Calculated properties

The (010) facet of orthorhombic Sc3RhGaAl2Sn2 in Amm2, no. 38 (6.0 Å thick layer) was studied in HSE06 (remark: doubtful: it includes the strain energy of another functional's geometry), where its surface energy equals 1.15 J/m^2.

Within PBEsol, the (100) facet of tetragonal CaCoMnGe2 in I-4m2, no. 119 (3.9 Å thick layer) is found to have a theoretical band-gap energy of 0.00 eV.

Within r2SCAN, tetragonal CrCo5Ga4 in P4/mmm, no. 123 is found to have a net spin moment of 0.44 μB/atom.

Al substituting for Zn in SrZn2P2 in I4/mmm (1 in 10) was studied in r2SCAN, where its a-axis lattice constant equals 3.939 Å, its c-axis lattice parameter equals 12.91 Å, its mean distance between the dopant and its 8 nearest neighbours equals 2.617 Å and its change in average atomic volume equals 0.137 %.

The Pd_Ge defect in orthorhombic CuGeO3 (Pd doping level: 25%) was studied in HSE06 (remark: not the ground state; doubtful: the moment doesn't fit the electron count, so bands are partly filled on this k-mesh), where its theoretical max. energy gap near EF equals 0.918 eV, its theoretical energy of the lowest unoccupied state relative to the highest occupied state equals 0.000 eV, its total magnetic moment per cell equals 1 Bohr magnetons and its maximum local spin moment equals 0.751 Bohr magnetons. Measurements on undoped CuGeO3 (Pmma) find an optical gap of 3.5 eV (roughly, at an unstated temperature, from the absorption edge).

Within r2SCAN, the (100) surface of CaPtAl in Pnma (10.6 Å film) (remark: doubtful) is found to have an average DOS within approximately ±0.2 eV of the Fermi level of 0.565 states/eV per atom.

Within r2SCAN, the Va_S⁰ defect in orthorhombic MgHg4STe4 in Imm2, no. 44 (50 atoms per supercell) is found to have an average nearest-neighbor outward relaxation at the defect site of 0.074 Å and a largest atomic shift in the host crystal of 1.964 Å.

The Cu_Be defect in orthorhombic Fr2BeSe2 in Ibam, no. 72 (on 1 of 6 sublattice sites) was studied in SCAN+rVV10, where its total magnetic moment per cell equals 1 Bohr magnetons and its maximum local spin moment equals 0.347 Bohr magnetons.

The Va_Se⁰ defect (site 4 of 4) in monoclinic TiZr2TaSe8 in C2/m, no. 12 (24-atom cell, chemical potentials of the pure elements) was studied in r2SCAN+D3(BJ), where its formation enthalpy equals 3.68 eV.

Within HSE06, the Mg_In defect in tetragonal PdAu2In in I-4m2, no. 119 (on 1 of 8 sublattice sites) is found to have a substitution energy of -0.78 eV.

monoclinic Hg2Zn2S3Se in Cm, no. 8 was studied in SevenNet-0 (machine-learned potential), where its VRH shear modulus G equals 17.89 GPa, its VRH Young's modulus equals 48.16 GPa, its ν_VRH equals 0.346, its longitudinal wave velocity of the polycrystalline aggregate equals 3.552 km/s, its transverse acoustic velocity vT in polycrystalline form equals 1.724 km/s and its Debye characteristic temperature from elastic data equals 198.9 K.

tetragonal CsKTe in P4/nmm, no. 129 was studied in GW (G₀W₀@r2SCAN), where its theoretical band-gap energy equals 3.56 eV.